{"compound": "K2TaNbO6", "space_group": "Fm-3m", "method": "SevenNet-l3i5 (machine-learned potential)", "shear modulus (Hill average) [GPa]": 107.8, "Young's modulus (Hill average) [GPa]": 269.4, "energy of mixing from KTaO3 and KNbO3 in the Pm-3m structure [meV/atom]": 0.366, "Poisson's ratio (Hill average)": 0.250, "longitudinal speed of sound in a polycrystal [km/s]": 7.577, "transverse speed of sound in a polycrystal [km/s]": 4.377}
{"compound": "trigonal Zr6PdTe2", "space_group": "P31m", "system": "neutral Pd-on-Zr antisite (12-fold site), vs. pure elements, 27 atoms/cell", "method": "MACE-MPA-0 (machine-learned potential)", "formation energy [eV]": 0.1}
{"compound": "LiCo2IO6", "space_group": "R3", "method": "DFT-HSE06", "calculated band gap [eV]": 2.2}
{"compound": "tetragonal Ta3Nb4Mn(110)", "space_group": "P4/mmm", "system": "thickness t = 4.5 Å", "method": "DFT-r2SCAN", "remark": "doubtful: the cells may be in different spin or electronic states, so their differences needn't come from the stated change", "surface energy [J/m2]": 2.2}
{"compound": "PtAg2", "system": "(10-11) film, ~11 Å slab cut parallel to {511} of the cubic parent structure, with Pd occupying the outermost Ag sites", "method": "DFT-r2SCAN", "work function [eV]": 5.0}
{"compound": "Cu2SiS3", "space_group": "Imm2", "system": "(010) surface, 10.8 Å film", "method": "DFT-r2SCAN", "electron affinity [eV]": 4.2}
{"compound": "tetragonal HfTi4NbN6", "space_group": "P4mm", "system": "neutral Nb-on-Ti antisite (site 1 of 4), 48-atom simulation cell", "method": "DFT-r2SCAN", "mean outward shift of the defect site's first shell of neighbours [Å]": 0.047, "largest shift of a host atom [Å]": 0.111}
{"compound": "trigonal PtB(10-10)", "space_group": "P-3m1", "system": "thickness t = 15.9 Å", "method": "DFT-r2SCAN", "density of states within about 0.2 eV of the Fermi level [states/eV per atom]": 0.182}
{"compound": "monoclinic Nb3WV2C6", "space_group": "Pm", "system": "Ta incorporated on the Nb sublattice (site 3 of 3), on 1 of 6 sublattice sites", "method": "rMS-RPBEl", "density of states within about 0.4 eV of the Fermi level [states/eV per atom]": 0.423}
{"compound": "tetragonal YGe2NbO8", "space_group": "I-4m2", "system": "Sb incorporated on the Ge sublattice (site 1 of 2), on 1 of 6 sublattice sites", "method": "LAK", "remark": "doubtful: the moment doesn't fit the electron count, so bands are partly filled on this k-mesh", "net spin moment of the cell [μB]": 0.778, "largest spin moment on one atom [μB]": 0.164}
{"compound": "tetragonal AgCu2PSe4(100)", "space_group": "I-42m", "system": "thickness t = 8.6 Å", "method": "DFT-PBEsol", "surface energy [J/m2]": 0.5}
{"compound": "orthorhombic Cr2Se2ClI", "space_group": "Pmm2", "system": "sheet, 1 ML", "method": "DFT-HSE06", "largest spin moment on one atom [μB]": 3.138}
{"compound": "orthorhombic TaB", "space_group": "Cmcm", "method": "DFT-r2SCAN", "lattice constant a [Å]": 3.281, "lattice constant b [Å]": 8.695, "lattice constant c [Å]": 3.157, "experimental value": "a = 3.28, b = 8.67, c = 3.15 Å (polycrystal, X-ray diffraction, on the paper's own axes)"}
{"compound": "orthorhombic Nb3GeC", "space_group": "Cmcm", "method": "DFT-PBEsol", "volume [Å³/atom]": 14}
{"compound": "CaSb2S4", "space_group": "P1", "system": "neutral Ca-on-Sb antisite (site 2 of 4), 28-atom cell, from the pure elements", "method": "DFT-HSE06", "remark": "doubtful: it includes the strain energy of another functional's geometry", "formation energy [eV]": -3.2}
{"compound": "trigonal RbGeSbBr6(11-20)", "space_group": "P312", "system": "thickness t = 10.8 Å", "method": "DFT-PBEsol", "electron affinity [eV]": 4.0}